{"compound": "δ-AuSn", "space_group": "P63/mmc", "method": "r²SCAN", "cell volume per atom [A^3/atom]": 23.0, "experiment": "volume = 22.35 Å³/atom (diffraction)"}